Simulation summary

HfVO₄ (Cmmm, No. 65) by MACE-MPA-0 (machine-learned potential) => mean atomic volume 12 Å³/atom
Zr₂CN (C2/m, No. 12) by DFT (LDA) => mean atomic volume 12 Å³/atom
KVSe₂ (C2/c, No. 15) by SevenNet-l3i5 (machine-learned potential) => mean atomic volume 30 Å³/atom
MgO (magnesium oxide) by PBE+D3 => mean atomic volume 9 Å³/atom; vs expt.: volume = 9.34 Å³/atom (diffraction)
ScTaO₄ (scandium tantalate) (Pc, No. 7) by DFT-PBEsol => mean atomic volume 11 Å³/atom
Ge₂BiSbTe₅ (Cm, No. 8) by DFT-PBEsol => mean atomic volume 30 Å³/atom
Y₂AlIn₅ (I4/mmm, No. 139) by DFT-r2SCAN => mean atomic volume 24 Å³/atom
B₆N₃As₂P (Cm, No. 8) by GFN1-xTB (tight binding) => mean atomic volume 9 Å³/atom
Ta₄Nb₄SiCN₄ (C222, No. 21) by DFT-PBEsol => mean atomic volume 13 Å³/atom
In₂B₃AlAs₆ (Cm, No. 8) by PET-MAD-S 1.6 (machine-learned potential) => mean atomic volume 19 Å³/atom
FeBi₂Se₄ (R3̄m, No. 166) by DFT (LDA) => mean atomic volume 25 Å³/atom
fcc cobalt by DFT-PBEsol (remark: doubtful) => mean atomic volume 10 Å³/atom; vs expt.: volume = 11.13 Å³/atom (diffraction)